Simulation summary

[DFT-PBEsol] InGaScP₃ (P6₃mc) (remark: without LO-TO splitting): highest Γ-point phonon frequency = 381 1/cm
[PET-MAD-S 1.6 (machine-learned potential)] V₂MoN₃ (R32), on the lattice of Ta2MoN3 (remark: without LO-TO splitting): highest Γ-point phonon frequency = 517 1/cm
[DFT-PBEsol] Cd₅ZnSe₂S₂Te₂ (Cm): atomic volume = 27.8 Å³ per atom
[B1WC] ordered Rb₀.₅Li₀.₅AgTe (P3̄m1): atomic volume = 26.9 Å³ per atom
[DFT-PBEsol] Al₄N₃P (P4̄3m), +1.5% biaxial strain in the (001) plane: E_strain = 3.501 meV per atom, half-trace of the in-plane stress tensor (compression negative) = 3.034 GPa
[PET-MAD-S 1.6 (machine-learned potential)] Sc₅InN₆ (P2/m): ΔH_f = -1.84 eV/atom
[HISS] TiMo2N (P4/nmm): near-Fermi-level density of states (DOS, window half-width ≈ 0.2 eV) = 0.363 states/eV per atom
[optB86b-vdW] Ca₆SeSTe₄ (C2/m), on the lattice of Sr6SeSTe4: theoretical band gap = 1.83 eV
[DD-RSH-CAM] RbAgGaF₅ (Pmmm): theoretical E_g (direct) = 9.375 eV
[DFT-PBEsol] 2H-CuAlO2 (P63/mmc), at 4 GPa: atomic volume = 9.7 Å³ per atom; vs experiment: CuAlO2 (P63/mmc) at ambient pressure: volume 9.99 Å³/atom (diffraction)
[rVV10] lead(IV) chloride (PbCl₄) (I4̄2m): lowest optical phonon frequency at Γ (imaginary shown as negative) = 56.20 1/cm
[DFT-PBEsol] Ba3Lu4O9 (R32): ΔH_f = -3.26 eV/atom